Mg3BN3 (P63/mmc): calculated and measured properties

Lattice constant c. Calculations give 16.03 Å with PBEsol, 16.14 Å with PBE, 16 Å with r²SCAN and 16.02 Å with HSE06. In the lab it is 16.035 Å (diffraction).

Density. Calculations give 2.44 g/cm³ with r2SCAN0, 2.4 g/cm³ with PBEsol, 2.42 g/cm³ with r2SCANh, 2.35 g/cm³ with PBE, 2.41 g/cm³ with PBE0, 2.41 g/cm³ with r²SCAN, 2.41 g/cm³ with HSE06, 2.42 g/cm³ with r2SCAN+rVV10 and 2.41 g/cm³ with derived from the RPA on the volume (on r2SCAN's orbitals). Measurements give 2.39 g/cm³ (hexagonal, Mg3BN3(I), low-pressure phase) and 2.4 g/cm³ (hexagonal, Mg3BN3(I), low-pressure phase, calculated from lattice parameters).

Lattice constant a. Calculations give 3.563 Å with PBE, 3.533 Å with PBEsol, 3.53 Å with HSE06 and 3.535 Å with r²SCAN. Measurements give 3.545 Å (diffraction).